Compound  Symmetry  Case  Theory  Result  measured
GeSe2  P21/c  (100) surface  r²SCAN+D4  surface formation energy 0.1 J/m2  -
Zr6ReZn5  Cmmm  (010) surface  r2SCAN meta-GGA  workfunction 4.2 eV  -
copper indium ditelluride  #122  -  HSE06 hybrid DFT  calculated min. direct gap 1.02 eV  band gap 0.95 eV
Ba5Hf2S11  P-1  -  r2SCAN meta-GGA  formation energy from the elements -2.0 eV per atom  -
Ba3SiO4  I4/mcm  (112) surface  r2SCAN meta-GGA  surface formation energy 0.2 J/m2  -
WB₂S₄(0001) surface  #174  -  r²SCAN+rVV10  surface formation energy 0.1 J/m2  -
Y₂Ir₇  #194  -  r2SCAN meta-GGA  total magnetic moment per atom 0.0 μB per atom  -
tetragonal strontium hafnium oxide  -  -  r2SCAN meta-GGA  cell volume per atom 14 Å³/atom  -